Computed values

| compound | space group | theory | result | measured |
|---|---|---|---|---|
| TaB | Cmcm | r²SCAN | mean linear thermal expansion at 300 K 4.9 ppm/K; mean linear thermal expansion from 300 to 1000 K 6.0 ppm/K; fully quasi harmonic thermal expansion at 300 K 5.0 ppm/K; mean Gruneisen parameter at 300 K 1.56; thermal pressure at 300 K 4.3 MPa/K; zero point swelling 0.52 % of volume | - |
| Co21Ge2B6 | Fm-3m | r²SCAN | mean linear thermal expansion at 300 K 12.3 ppm/K; mean linear thermal expansion from 300 to 1000 K 13.9 ppm/K; fully quasi harmonic thermal expansion at 300 K 13.2 ppm/K; electrons part of thermal expansion 0.3 ppm/K; mean Gruneisen parameter at 300 K 2.22; thermal pressure at 300 K 8.3 MPa/K | - |
| RbCuO | I4/mmm | r²SCAN | mean linear thermal expansion at 300 K 19.5 ppm/K; fully quasi harmonic thermal expansion at 300 K 22.0 ppm/K; mean Gruneisen parameter at 300 K 1.06; thermal pressure at 300 K 1.8 MPa/K; zero point swelling 0.74 % of volume; volume at 300 K 22.24 Å³/atom | volume = 22.04 Å³/atom (diffraction) |
| NbO | Pm-3m | r²SCAN | mean linear thermal expansion at 300 K 5.4 ppm/K; mean linear thermal expansion from 300 to 1000 K 6.6 ppm/K; fully quasi harmonic thermal expansion at 300 K 5.6 ppm/K; mean Gruneisen parameter at 300 K 1.54; thermal pressure at 300 K 4.1 MPa/K; zero point swelling 0.54 % of volume | linear thermal expansion coefficient = 4.8 10⁻⁶/K (295 to 1123 K, quoted in a table) |